{"formula": "WTa2Al8", "sg": "C2/m", "xc": "DFT-r2SCAN", "ρ [g/cm3]": 7.420, "mean nearest-neighbour (NN) spacing [Å]": 2.684, "lattice constant a [Å]": 9.290, "b [Å]": 3.781, "lattice constant c [Å]": 9.927, "conventional unit-cell parameter β [deg]": 102.1}
{"formula": "CaCu2Zn3O6", "sg": "P31m", "xc": "DFT-r2SCAN", "ρ [g/cm3]": 5.116, "mean nearest-neighbour (NN) spacing [Å]": 1.974, "lattice constant a [Å]": 5.651, "lattice constant c [Å]": 5.391, "mean distance d_avg of the 4 nearest atoms from the Ca site [Å]": 2.256}
{"formula": "HfSc3Zn8", "sg": "P3m1", "xc": "DFT-PBEsol", "ρ [g/cm3]": 7.192, "mean nearest-neighbour (NN) spacing [Å]": 2.679, "lattice constant a [Å]": 5.186, "lattice constant c [Å]": 8.292, "mean distance d_avg of the 16 nearest atoms from the Sc site [Å]": 3.052}
{"formula": "Sb2Ga3P4As", "sg": "R3m", "xc": "DFT-r2SCAN", "ρ [g/cm3]": 4.427, "mean nearest-neighbour (NN) spacing [Å]": 2.455, "lattice constant a [Å]": 3.855, "lattice constant c [Å]": 56.97, "mean distance d_avg of the 4 nearest atoms from the Sb site [Å]": 2.807}
{"formula": "In3Ba2SrAsSb2", "sg": "Amm2", "xc": "DFT-r2SCAN", "ρ [g/cm3]": 5.608, "mean nearest-neighbour (NN) spacing [Å]": 3.088, "lattice constant a [Å]": 4.949, "b [Å]": 13.71, "lattice constant c [Å]": 8.947, "mean distance d_avg of the 12 nearest atoms from the In site [Å]": 3.657}
{"formula": "InLuGe2O7", "sg": "C2/m", "xc": "DFT-PBEsol", "ρ [g/cm3]": 6.245, "mean nearest-neighbour (NN) spacing [Å]": 1.831, "lattice constant a [Å]": 10.78, "b [Å]": 8.919, "lattice constant c [Å]": 6.734, "conventional unit-cell parameter β [deg]": 116.0}
{"formula": "RbPbP", "sg": "P63mc", "xc": "DFT-HSE06", "ρ [g/cm3]": 5.343, "mean nearest-neighbour (NN) spacing [Å]": 2.926, "lattice constant a [Å]": 4.186, "lattice constant c [Å]": 13.25, "mean distance d_avg of the 3 nearest atoms from the P site [Å]": 2.740}
{"formula": "SrPtPb", "sg": "P2_13", "case": "+3% isotropic strain within the (001) plane", "xc": "DFT-r2SCAN", "ρ [g/cm3]": 8.771, "mean nearest-neighbour (NN) spacing [Å]": 2.859, "shortest Pt nearest-neighbour distance [Å]": 2.702, "maximum first-shell bond length around platinum [Å]": 2.710, "strain perpendicular to the (001) plane [%]": -3.107}
{"formula": "Y6WS12", "sg": "R-3", "xc": "DFT-r2SCAN", "ρ [g/cm3]": 4.131, "mean nearest-neighbour (NN) spacing [Å]": 2.552, "lattice constant a [Å]": 11.70, "lattice constant c [Å]": 11.21, "mean radius of the first coordination shell around the sulfur site [Å]": 2.654}
{"formula": "CuInSi2O6", "sg": "R3", "xc": "DFT-r2SCAN", "ρ [g/cm3]": 5.616, "mean nearest-neighbour (NN) spacing [Å]": 1.829, "lattice constant a [Å]": 4.802, "lattice constant c [Å]": 14.68, "mean distance d_avg of the 6 nearest atoms from the Si site [Å]": 1.796}
{"formula": "SnClF3", "sg": "Cmcm", "case": "at 3 GPa", "xc": "r²SCAN+D3(BJ)", "ρ [g/cm3]": 4.283, "mean nearest-neighbour (NN) spacing [Å]": 2.005, "mean distance d_avg of the 3 nearest atoms from the Sn site [Å]": 1.967}
{"formula": "CdIr2Ga2", "sg": "P4/mbm", "xc": "DFT-r2SCAN", "ρ [g/cm3]": 13.68, "mean nearest-neighbour (NN) spacing [Å]": 2.620, "lattice constant a [Å]": 7.336, "lattice constant c [Å]": 2.871, "mean distance d_avg of the 14 nearest atoms from the Cd site [Å]": 3.003}
{"formula": "TaWSi2", "sg": "R-3m", "xc": "DFT-r2SCAN", "ρ [g/cm3]": 10.76, "mean nearest-neighbour (NN) spacing [Å]": 2.516, "lattice constant a [Å]": 3.594, "lattice constant c [Å]": 17.42, "mean distance d_avg of the 6 nearest atoms from the W site [Å]": 2.499}
{"formula": "Sc6YGaN8", "sg": "C2", "xc": "DFT-r2SCAN", "ρ [g/cm3]": 4.802, "mean nearest-neighbour (NN) spacing [Å]": 2.220, "lattice constant a [Å]": 11.13, "b [Å]": 6.426, "lattice constant c [Å]": 5.544, "conventional unit-cell parameter β [deg]": 109.4}
{"formula": "Al2SeS", "sg": "R3m", "xc": "r²SCAN+D3(BJ)", "ρ [g/cm3]": 2.951, "mean nearest-neighbour (NN) spacing [Å]": 2.373, "lattice constant a [Å]": 3.647, "lattice constant c [Å]": 24.18, "mean distance d_avg of the 4 nearest atoms from the Al site [Å]": 2.423}
{"formula": "scheelite-type lanthanum arsenate", "xc": "DFT-HSE06", "ρ [g/cm3]": 5.785, "mean nearest-neighbour (NN) spacing [Å]": 1.832, "lattice constant a [Å]": 5.187, "lattice constant c [Å]": 11.86, "mean distance d_avg of the 4 nearest atoms from the As site [Å]": 1.698, "experiment": "a = 5.169 Å (X-ray diffraction)"}